With DFT-r2SCAN, we obtain for cubic ZrPd3 (No. 221) an atomic volume of 16.0 Å³/atom. In the lab, ZrPd3 (P63/mmc) shows a volume of 15.74 Å³/atom (diffraction).
Calculations on In5Ge3 (I4/mcm) with DFT-r2SCAN yield an atomic volume of 24.4 Å³/atom.
Calculations on orthorhombic Sr5V6O18 (No. 65) (spin polarisation off) with DFT-r2SCAN yield an atomic volume of 11.3 Å³/atom.
With r²SCAN+rVV10, we obtain for orthorhombic NiCu4P2 (No. 63) an atomic volume of 12.6 Å³/atom.
Calculations on orthorhombic Mn5FeIr3 (No. 63) with DFT-r2SCAN yield an atomic volume of 13.6 Å³/atom.
With r²SCAN+U, we obtain for Fe3O2(BO3) (P2/m) an atomic volume of 10.0 Å³/atom. Experimentally, Fe3O2(BO3) (P2/m) has a volume of 9.95 Å³/atom (diffraction).
With r²SCAN+rVV10, we obtain for monoclinic SnVO3F (No. 4) an atomic volume of 11.4 Å³/atom.
With DFT-r2SCAN, we obtain for tetragonal Ca3TiO5 (No. 127) an atomic volume of 12.8 Å³/atom.
Calculations on fluorite-type PtAl2 (Fm-3m) with DFT-r2SCAN yield an atomic volume of 17.1 Å³/atom. Measurements on it find a volume of 17.20 Å³/atom (diffraction).
Calculations on ScC3N5 (P1) with r²SCAN+rVV10 yield an atomic volume of 14.7 Å³/atom.
Calculations on monoclinic Zn2ZrTiTe6 (No. 6) with r²SCAN+rVV10 yield an atomic volume of 28.6 Å³/atom.
With r²SCAN+rVV10, we obtain for orthorhombic PaSn (No. 71) an atomic volume of 30.2 Å³/atom.
Calculations on monoclinic Cr2Se2S (No. 11) with r²SCAN+rVV10 yield an atomic volume of 19.1 Å³/atom.
Calculations on triclinic In2Ge2Te5 (No. 1) with r²SCAN+rVV10 yield an atomic volume of 32.1 Å³/atom.
With DFT-r2SCAN, we obtain for YGe3N3 (P1) an atomic volume of 15.7 Å³/atom.
With DFT-r2SCAN, we obtain for LaSc3Si3 (Immm) an atomic volume of 21.5 Å³/atom.
Calculations on monoclinic CaAl5P3 (No. 11) with DFT-r2SCAN yield an atomic volume of 20.4 Å³/atom.
With DFT-r2SCAN, we obtain for rhombohedral Ti15MnC15H (No. 166) an atomic volume of 10.1 Å³/atom.
Calculations on BePtSe3 (P63/mmc) with r²SCAN+rVV10 yield an atomic volume of 21.6 Å³/atom.
With DFT-r2SCAN, we obtain for Co7Ge3 (C2/m) an atomic volume of 11.5 Å³/atom.
With DFT-r2SCAN, we obtain for monoclinic SiB5C (No. 12) an atomic volume of 8.8 Å³/atom.
With r²SCAN+rVV10, we obtain for monoclinic Al2RhSe5 (No. 6) an atomic volume of 24.0 Å³/atom.
With r²SCAN+U, we obtain for Cu4FeTiO6 (P-1) an atomic volume of 11.7 Å³/atom.
Calculations on monoclinic Ga3Se4 (No. 12) with r²SCAN+rVV10 yield an atomic volume of 26.1 Å³/atom.